Simulation summary

## Cd7ZnSe8 (space group P3m1)
PBE+D3(BJ) results
calculated smallest direct gap: 0.651 eV

## monoclinic AlLa2O6Ru (space group C2/m)
RPBE results
density of states within about 0.2 eV of the Fermi level: 0.458 states/eV per atom
spin polarisation near the Fermi level: -94.39 %
largest spin moment on one atom: 0.711 μB

## hexagonal MoN2W (space group P63/mmc)
revTPSS results
density of states within about 0.4 eV of the Fermi level: 0.389 states/eV per atom

## orthorhombic NbO8Zr3 (space group Pmmm)
MACE-MPA-0 (machine-learned potential) results
shear modulus (Hill average): 89.36 GPa
Young's modulus (Hill average): 238.5 GPa
Poisson's ratio (Hill average): 0.335
longitudinal speed of sound in a polycrystal: 7.669 km/s
transverse speed of sound in a polycrystal: 3.823 km/s
elastic Debye temperature: 570.9 K

## CdCl2-type cadmium bromide
PBE+D3(BJ) results
remark: without LO-TO splitting
highest zone-center phonon: 160 cm-1

## HfZrCN (space group P-6m2), -2% biaxial strain in the (0001) plane
DFT-PBEsol results
remark: doubtful: it includes the strain energy of another functional's geometry
energy relative to the unstrained cell: 1.484 meV/atom

## CsCl-type FeRh
MACE-MPA-0 (machine-learned potential) results
shear modulus (Hill average): 59.65 GPa
Young's modulus (Hill average): 162.6 GPa
elastic constant C11: 229.5 GPa
elastic constant C12: 182.5 GPa
elastic constant C44: 109.1 GPa
Poisson's ratio (Hill average): 0.363
experiment: Young's modulus 170 GPa (measured Young's modulus)

## monoclinic GaInO3 (space group Cm), uniaxial [010] strain of +2%
DFT-PBEsol results
volume: 12 Å³/atom
experiment: unstrained GaInO3 (P63/mmc): volume 11.42 Å³/atom (diffraction)

## hexagonal BiClPbZn (space group P-6m2), keeping the PbZnBiBr lattice
DFT (LDA) results
density of states within about 0.2 eV of the Fermi level: 0.293 states/eV per atom

## orthorhombic CNNb2 (space group Pmmm), uniaxial [010] strain of +0.75%
DFT-PBE results
volume: 11 Å³/atom

## rhombohedral La3O6Sc (space group R-3), -0.5% biaxial strain parallel to (11-20)
PET-OMAD-S (machine-learned potential) results
energy relative to the unstrained cell: 0.322 meV/atom
mean in-plane stress, positive in tension: -0.669 GPa

## trigonal Nb3O9Pb2Sn (space group P-3m1)
SevenNet-0 (machine-learned potential) results
remark: without LO-TO splitting
highest zone-center phonon: 618 cm-1

## trigonal NiPdSi (space group P3m1)
optB88-vdW results
remark: doubtful: it relaxed to a cell whose proportions differ from the given one's by over 8%
volume: 14 Å³/atom

## rock-salt SrSe (space group Fm-3m)
DFT-PBEsol results
static dielectric constant: 11
experiment: static permittivity 8.5

## monoclinic Ge2N4Si (space group Cc), biaxially strained by -4.5% in the (010) plane, cell otherwise fixed
DFT-PBEsol results
mean distance to the nearest neighbour: 1.751 Å
shortest distance from Si to its first shell of neighbours: 1.712 Å
longest distance from Si to its first shell of neighbours: 1.736 Å

## monoclinic O7ScSi2Y (space group C2/c), C2 atomic arrangement with 33% mixed pairs
DFT-PBE results
electron effective mass: 2.70 m_e

## monoclinic Cd3MgS4 (space group Pm)
DFT-r2SCAN results
electron effective mass: 0.20 m_e

## rhombohedral Cu3Ni3Sn2 (space group R-3m)
DFT-r2SCAN results
density of states within about 0.2 eV of the Fermi level: 0.435 states/eV per atom

## hexagonal CoPbTh (space group P-62m)
AM05 results
density of states within about 0.2 eV of the Fermi level: 0.387 states/eV per atom

## tetragonal GeHf5N8 (space group I-4)
HSE06@PBE results
calculated band gap: 3.0 eV

## 15R-zinc sulfide, applied [11-20]–[1-100] shear of +2.25%
mBJ results
hole mass (harmonic mean over directions): 0.689 m_e
experiment: unstrained ZnS (phase not stated): hole mass 0.59 m_e

## hexagonal Ga2O6PbZn (space group P-6m2)
SevenNet-l3i5 (machine-learned potential) results
lowest optical phonon at the zone centre (negative if imaginary): -163.8 cm⁻¹

## monoclinic AlGa4InSb6 (space group Cm), -3% biaxial strain parallel to (001)
DFT-r2SCAN results
calculated smallest direct gap: 0.231 eV

## PbSn4Se5 (space group I4/mmm), -1.6% biaxial strain in the (001) plane
DFT-PBEsol results
energy relative to the unstrained cell: 7.035 meV/atom
mean in-plane stress, positive in tension: -2.706 GPa